With HSE06+D3, we obtain for NaHS (sodium hydrogen sulfide) (space group P4/nmm) a cell parameter a of 5.318 Å, a c of 4.062 Å, a density ρ of 1.621 g/cm³ and a nearest-neighbor distance averaged over all atoms of 1.829 Å. Experiment gives NaHS (R-3m) a density of 1.79 g/cm³ (298 K).

With PBEsol, we obtain for Sr4MgSe5 (space group I4/mmm) a cell volume per atom of 28.2 Å³ per atom.

With Stillinger-Weber (force field), we obtain for Hg2Zn2S3Te (space group R3m) a cell volume per atom of 24.0 Å³ per atom.

Calculations on CoCuAl (space group P3m1) with EAM (force field) yield an isotropic shear modulus μ (Hill approximation) of 31.48 GPa, a Hill-averaged Young's modulus of 84.40 GPa, an elastic stiffness c11 of 133.8 GPa, an elastic stiffness c12 of 63.95 GPa, an elastic stiffness c13 of 58.10 GPa and an elastic stiffness c33 of 169.3 GPa.

Calculations on Fe3CoPt4Ni4 (space group Pmm2) with EAM (force field) yield a cell volume per atom of 12.0 Å³ per atom.

Calculations on AgIn2BiSe2 (space group I-4m2) with PET-MAD-S 1.6 (machine-learned potential) yield an isotropic shear modulus μ (Hill approximation) of 12.69 GPa, a Hill-averaged Young's modulus of 34.64 GPa, an elastic stiffness c11 of 68.16 GPa, an elastic stiffness c12 of 26.68 GPa, an elastic stiffness c13 of 36.21 GPa and an elastic stiffness c33 of 51.04 GPa.

With r2SCAN, we obtain for LaScO3 (lanthanum scandate) (space group R-3c) a directionally averaged hole effective mass (harmonic mean) of 0.864 m_e.

Calculations on Hf2FeN (space group R-3m) with TPSS yield a near-Fermi-level density of states (DOS, window half-width ≈ 0.2 eV) of 0.451 states/eV per atom, an avg. Fermi velocity v_F of 3.376 10⁵ m/s, a spin polarisation of the electronic states near the Fermi level of 16.06 % and a largest atomic spin magnetic moment of 1.641 μB.

Calculations on Ni2MnFe (space group Pmm2) with mBEEF yield a net magnetization of 1.86 μB/atom.

Calculations on CaAl2 (space group R-3m) with WC yield a near-Fermi-level density of states (DOS, window half-width ≈ 0.2 eV) of 0.487 states/eV per atom and an avg. Fermi velocity v_F of 6.757 10⁵ m/s.

With rVV10, we obtain for Sn3Ge3Cl16 (space group P1) (+1.5% uniaxial strain along [100]) (remark: doubtful) an average electron effective mass of 3.15 m_e.

Calculations on CsSbF4 (cesium tetrafluoroantimonate(III)) (space group C2) with mBJ (remark: doubtful) yield a directionally averaged hole effective mass (harmonic mean) of 5.896 m_e.

Calculations on Ru2Ni3Al3Si2 (space group Amm2) (under biaxial strain of +3% in the (001) plane, other dimensions fixed) with HISS yield a calculated electronic band gap of 0.00 eV.

Calculations on Mo2RuCo5 (space group Amm2) with LDA yield a calculated electronic band gap of 0.00 eV.

Calculations on PtNO2F6 (space group Cmmm) (at 2 GPa) with LDA yield a net magnetization of 0.00 μB/atom.

With MN12-SX, we obtain for ordered Cs0.5Na0.5O4Br0.5Cl0.5 (space group R3m) a calculated smallest valence-to-conduction band gap at the same k-point of 6.072 eV and a median optical transition energy of 14.04 eV.

Calculations on LiInC (space group P63/mmc) with PBEsol (remark: doubtful: the cell is unstable against strain in DFT) yield an elastic stiffness c11 of 160.9 GPa, an elastic stiffness c12 of 167.3 GPa, an elastic stiffness c13 of 23.02 GPa, an elastic stiffness c33 of 25.99 GPa and an elastic stiffness c44 of 25.01 GPa.

With LDA, we obtain for PdPt2CoGe2 (space group P-6m2) a cell volume per atom of 13.6 Å³ per atom.

With PBEsol+DMFT, we obtain for Y5FeAg4 (space group P4/mmm) a largest persistent d-electron local moment in the paramagnet of 1.190 μB, a largest instantaneous d-shell magnetic moment of 2.042 μB and a m*/m_band of 1.474.

With r2SCAN+rVV10, we obtain for Hf4SnS4Se6 (space group P3m1) (+2% uniaxial strain along [1-100]) a cell volume per atom of 24.6 Å³ per atom.

Calculations on AuRhO2 (space group R-3m) (+1.8% shear strain between [1-100] and [0001]) with r2SCAN yield an absorption edge at α = 10 μm⁻¹ of 1.540 eV, a reflectivity at 589 nm of 41.40 %, a refractive index n (λ = 589 nm) of 3.590, an extinction coefficient k at 589 nm of 1.854, a refractive index n (λ = 193 nm) of 1.823 and an extinction coefficient k at 193 nm of 1.202.

With PBEsol+D3(BJ), we obtain for KGaGeO4 (space group I-4) (remark: doubtful) a directionally averaged hole effective mass (harmonic mean) of 3.528 m_e.

Calculations on SmMgPO (space group R-3m) with r2SCAN yield a net magnetization of 1.25 μB/atom.

With HSE06, we obtain for Cr2B (dichromium boride) (space group Fddd) ((001) biaxial strain, ε = +2.4%) a calculated electronic band gap of 0.00 eV. In experiments on unstrained Cr2B (Fddd), the band gap is 0 eV (a metal, no gap).